Simulation summary

Experiment gives CaO (Fm-3m) a volume of 13.92 Å³/atom (298 K, diffraction). With r2SCAN, at 300 K with vibrations, we obtain for rock-salt CaO in Fm-3m a V/N of 14 Å^3/atom.
Measurements on BaCrO4 (Pnma) find a volume of 15.38 Å³/atom (diffraction). Calculations on barite-type BaCrO4 with r2SCAN+rVV10 yield a V/N of 15 Å^3/atom.
Experimentally, GdRh (Pm-3m) has a volume of 20.27 Å³/atom (diffraction). With DFT-LDA, we obtain for CsCl-type GdRh a V/N of 19 Å^3/atom.
In the lab, Nd4InSbS9 (P43212) shows a volume of 23.53 Å³/atom (293 K, diffraction). Calculations on Nd4InSbS9 in No. 96 with revPBE+D3 yield a V/N of 23 Å^3/atom.
As measured, LaAlO3 (R-3c) has a volume of 11.05 Å³/atom (diffraction). Calculations on rhombohedral LaAlO3 with AM05 yield a V/N of 11 Å^3/atom.
Experimentally, BaSi2O5 (Pnma) has a volume of 15.05 Å³/atom (diffraction). Calculations on BaSi2O5 in No. 62 with r2SCANh yield a V/N of 15 Å^3/atom.
When Al (Fm-3m) is measured, the volume is 16.41 Å³/atom (diffraction). Calculations on Al with r2SCAN, at 300 K with vibrations yield a V/N of 16 Å^3/atom.
As measured, HfSi (Pnma) has a volume of 16.97 Å³/atom (diffraction). Calculations on FeB-type HfSi in No. 62 with GGA-PBE yield a V/N of 17 Å^3/atom.
Experimentally, LiIO3 (P63) has a volume of 13.44 Å³/atom (diffraction). Calculations on hexagonal LiIO3 with HSEsol yield a V/N of 13 Å^3/atom.
When Co3Sn2S2 (R-3m) is measured, the volume is 15.54 Å³/atom (diffraction). Calculations on Co3Sn2S2 in No. 166 with DFT-LDA yield a V/N of 15 Å^3/atom.
As measured, CsNO3 (P31) has a volume of 17.70 Å³/atom (diffraction). With GGA-PBE, we obtain for CsNO3-II a V/N of 19 Å^3/atom.
Experimentally, Ca (Fm-3m) has a volume of 43.34 Å³/atom (diffraction). Calculations on α-Ca with rev-vdW-DF2 yield a V/N of 41 Å^3/atom.
Measurements on PdS (P42/m) find a volume of 17.07 Å³/atom (diffraction). Calculations on vysotskite (PdS) in P42/m with SCAN yield a V/N of 17 Å^3/atom.
In the lab, TaAl3 (I4/mmm) shows a volume of 15.75 Å³/atom (293 K, diffraction). With SCAN, we obtain for D022 TaAl3 in No. 139 a V/N of 15 Å^3/atom.
In experiments on ICl (P21/c), the volume is 35.72 Å³/atom (diffraction). Calculations on ICl in No. 14 with r2SCANh yield a V/N of 37 Å^3/atom.
In experiments on AlN (P63mc), the volume is 10.43 Å³/atom (diffraction). With HSEsol, we obtain for AlN a V/N of 10 Å^3/atom.